r2SCAN meta-GGA run on CoFe4Hf (space group F-43m, #216) finished: single-crystal elastic constant C44 = 56.05 GPa, largest single-site spin moment (m_max) = 2.572 Bohr magnetons, Poisson's ratio (Hill) = 0.358, vL (polycrystal) = 4.973 km s⁻¹, transverse elastic wave velocity in the polycrystal = 2.337 km s⁻¹, elastic Debye temperature θD = 331.8 K
BEEF-vdW run on Co2IrMoSi5 (space group Cm, #8) (remark: doubtful: it includes the strain energy of another functional's geometry) finished: formation energy from the elements = -0.3 eV per atom
M06-HF run on ordered RuPSe0.5S0.5 (space group P-1, #2), P-1-type order, 64% pairs of dissimilar atoms finished: calculated bandgap energy = 5.5 eV
GGA-PBEsol run on ordered Mg0.5Hg0.5Te (space group Amm2, #38) finished: volume per atom = 34 Å³/atom
GGA-PBEsol run on PdRhSc2 (space group P4/mmm, #123) finished: formation energy from the elements = -1.0 eV per atom
GW (G0W0@PBE) run on SSeSn (space group P6_3mc, #186) finished: calculated bandgap energy = 1.4 eV [measured: SSeSn (alloy, P-3m1): band gap 1.59 eV (nanostructure, diffuse reflectance)]
r2SCAN meta-GGA run on PbTe2Zn (space group C2/m, #12) finished: hole effective mass (harmonic mean over directions) = 0.600 m0
GGA-PBEsol run on MnCo2Zn (space group Fm-3m) finished: bulk elastic modulus = 215 GPa